DFT results

Within DD-r2SCANH, cinnabar (HgS) in P3221 (+1.5% uniaxial strain along [0001], other dimensions held) is found to have a calculated E_gap of 2.42 eV. Experimentally, unstrained HgS (hexagonal, P3121) has a band gap of 2.0 eV (300 K). Within HSE03, KNa2TlBrCl3 in Pm is found to have a calculated E_gap of 4.30 eV. BeO in P42/mnm was studied in PBEsol+D3(BJ), where its calculated E_gap equals 7.07 eV. Experimentally, BeO (wurtzite, P63mc) has a band gap of 10.6 eV. Within HSE, tungstia (WO3) in P-42_1m (remark: doubtful: two programs disagree under PBEsol) is found to have a calculated E_gap of 2.59 eV. Measurements on WO3 (phase not stated) find a band gap of 2.7 eV (indirect, approximate). Within HSE, HfPtHg in P2_1/m is found to have a calculated E_gap of 0.00 eV. Within HISS+SOC, TiAuSi2 in P4/mmm (keeping the TiAuAl2 lattice) is found to have a calculated E_gap of 0.00 eV. RbSnInF6 in P1 was studied in HSE, where its calculated E_gap equals 5.05 eV. Within GGA-PBEsol, MgHf2Au3 in P4/mmm is found to have a calculated E_gap of 0.00 eV.